Calculated properties

PbSi7C8 in P3m1
functional: HSE06@PBE
calculated band gap: 0.95 eV

Mg$_{2}$AsCl in No. 156, +2.4% biaxial strain parallel to (0001), zero out-of-plane strain
functional: HSE06@PBE
calculated band gap: 2.06 eV

rock-salt AgCl in Fm-3m, started as P21/m
functional: LDA
calculated band gap: 0.61 eV
measured: band gap = 3.2 eV (298 K)

tetragonal PbTiO$_{3}$ in No. 99, +2.4% biaxial strain parallel to (100), zero out-of-plane strain
functional: GW (G0W0 from LDA)
calculated band gap: 3.63 eV

MoTe$_{2}$, nanosheet, strained -1.2% along both in-plane axes
functional: WC+SOC
calculated band gap: 1.07 eV

Zn$_{2}$CdPbO$_{4}$ in No. 99
functional: HSE06
remark: doubtful: the step to a band edge, which was taken from another method's bands, may not hold here
calculated band gap: 0.94 eV

YGaN2 in P3m1
functional: PBEsol
calculated band gap: 0.81 eV

HfSiC$_{2}$ in No. 160
functional: PBEsol
calculated band gap: 1.18 eV

PbBi$_{2}$Te$_{4}$ in No. 119
functional: AM05
calculated band gap: 0.00 eV
measured: PbBi2Te4 (phase not stated): band gap = 0.2 eV (approximate)

MgCd$_{2}$SeTe$_{2}$ in No. 8, uniaxially strained by -1.5% along [010]
functional: HSE06@PBE
calculated band gap: 1.78 eV

cubic HfO2 in Fm-3m
functional: PBEsol
calculated band gap: 3.65 eV
measured: HfO2 (phase not stated): band gap = 5.8 eV (approximate)

VPtS$_{4}$ in No. 10, at 1 GPa
functional: HSE06
calculated band gap: 0.00 eV

AlN, lattice parameters set to GaN values
functional: PBE
calculated band gap: 3.25 eV
measured: unstrained AlN (wurtzite, P63mc): band gap = 6.2 eV (298 K)

rock-salt NaF in Fm-3m
functional: PBE
calculated band gap: 6.02 eV
measured: band gap = 11.5 eV

La2Co2O3Se2 in I4/mmm, spins ferromagnetic
functional: PBE
calculated band gap: 0.00 eV
measured: La2Co2O3Se2 (I4/mmm): band gap = 1.4 eV (powder, optical absorption)

Re$_{2}$FeCu in No. 25, uniaxially strained by -2.4% along [001]
functional: PBE
calculated band gap: 0.00 eV

Ba$_{2}$ZrTiO$_{6}$ in No. 225, ε$_{biax}$ = +1% in the (001) plane
functional: PBEsol
calculated band gap: 2.31 eV
measured: unstrained Ba2ZrTiO6 (alloy, Pm-3m): band gap = 3.3 eV (diffuse reflectance)

CuZrTeO$_{6}$ in No. 102
functional: PBEsol
calculated band gap: 0.00 eV

InRuF$_{4}$ in No. 215
functional: PBEsol
calculated band gap: 0.00 eV

FeOCl in P2/c
functional: HSE03
calculated band gap: 2.65 eV
measured: FeOCl (Pmmn): band gap = 1.9 eV

ZrS$_{2}$, nanosheet, uniaxial ε = +4% along the shortest lattice translation
functional: HSE06
calculated band gap: 2.12 eV

Na2CdF2Cl2 in P4/mmm
functional: PBE0
calculated band gap: 5.19 eV

Cr$_{3}$NaN in No. 115
functional: PBE
calculated band gap: 0.00 eV

MoCoB in No. 62, ε$_{biax}$ = +0.5% in the (010) plane
functional: LAK
calculated band gap: 0.00 eV